{"formula": "Au5Sr", "sg": "P6/mmm", "case": "-0.75% uniaxial strain along [0001]", "xc": "PBE", "a-axis length [Å]": 5.709, "c-axis length [Å]": 4.646, "mass density [g/cc]": 13.58, "mean NN distance [Å]": 2.923, "minimum first-shell distance around Sr [Å]": 3.296, "maximum first-shell Sr–neighbour separation r_max [Å]": 3.680, "observed": "unstrained Au5Sr (P6/mmm): a = 5.627, c = 4.616 Å (diffraction)"}